With PET-OMAD-S (machine-learned potential), we obtain for PtSi in P213 (remark: without LO-TO splitting) a highest-frequency Γ mode without LO–TO splitting of 319 cm^-1.
With PBE, we obtain for cubic double perovskite WZnSr2O6 (under 2 GPa pressure) (remark: without LO-TO splitting) a highest-frequency Γ mode without LO–TO splitting of 846 cm^-1. As measured, WZnSr2O6 (P21/c) at ambient pressure has a highest zone-centre phonon of 855 cm⁻¹ (powder, Raman).
Calculations on Al2YLuO6 in Pm with MACE-MPA-0 (machine-learned potential) (remark: without LO-TO splitting) yield a highest-frequency Γ mode without LO–TO splitting of 641 cm^-1.
With PET-OMAD-S (machine-learned potential), we obtain for orthorhombic Ga3AsSb2 in Imm2 (-2.4% [100] uniaxial strain) (remark: without LO-TO splitting) a highest-frequency Γ mode without LO–TO splitting of 247 cm^-1.
Calculations on alpha′-InAg3 in Pm-3m ((110)-plane biaxial strain: +1.5%) with PBEsol (remark: without LO-TO splitting) yield a highest-frequency Γ mode without LO–TO splitting of 154 cm^-1.
With PBE, we obtain for rhombohedral Sb7As in R3m (remark: without LO-TO splitting) a highest-frequency Γ mode without LO–TO splitting of 171 cm^-1.
Calculations on LiNbO3-type TiMgO3 in R3c with MACE-MPA-0 (machine-learned potential) (remark: without LO-TO splitting) yield a highest-frequency Γ mode without LO–TO splitting of 787 cm^-1. In the lab, TiMgO3 (R-3) shows a highest zone-centre phonon of 714 cm⁻¹ (powder, 293 K, Raman spectroscopy).
Calculations on monoclinic Cd4SrBaSb4 in P2/m with PET-OMat-S (machine-learned potential) (remark: without LO-TO splitting) yield a highest-frequency Γ mode without LO–TO splitting of 128 cm^-1.
With BLYP, we obtain for epsilon-In2S3 (remark: without LO-TO splitting) a highest-frequency Γ mode without LO–TO splitting of 295 cm^-1. As measured, In2S3 (tetragonal defect spinel, I41/amd) has a highest zone-centre phonon of 367 cm⁻¹ (Raman scattering).
With PBEsol, we obtain for VBGe2 in P3m1 (remark: without LO-TO splitting) a highest-frequency Γ mode without LO–TO splitting of 483 cm^-1.
With PBE, we obtain for columbite TiO2 ((010)-plane biaxial strain: -3%) (remark: without LO-TO splitting) a highest-frequency Γ mode without LO–TO splitting of 815 cm^-1. When unstrained TiO2 (rutile, P42/mnm) is measured, the highest zone-centre phonon is 826 cm⁻¹ (B2g, highest Raman-active mode).
With r2SCAN+D3(BJ)-ATM, we obtain for orthorhombic In3P2As in Imm2 (remark: without LO-TO splitting) a highest-frequency Γ mode without LO–TO splitting of 332 cm^-1.
With rev-vdW-DF2, we obtain for TaAl in Cmmm (remark: without LO-TO splitting) a highest-frequency Γ mode without LO–TO splitting of 302 cm^-1.
With PBEsol, we obtain for tetragonal ZrO2 in I41/amd (same cell size and shape as TiO2) (remark: without LO-TO splitting) a highest-frequency Γ mode without LO–TO splitting of 884 cm^-1. Experiment gives unstrained ZrO2 (monoclinic, P21/c) a highest zone-centre phonon of 753 cm⁻¹ (powder, Raman spectroscopy).
With SevenNet-l3i5 (machine-learned potential), we obtain for RbLaSn2O6 in I-42m (remark: without LO-TO splitting) a highest-frequency Γ mode without LO–TO splitting of 669 cm^-1.
Calculations on tetragonal TaSbO5 in I4mm with CHGNet 0.3.0 (machine-learned potential) (remark: without LO-TO splitting) yield a highest-frequency Γ mode without LO–TO splitting of 941 cm^-1.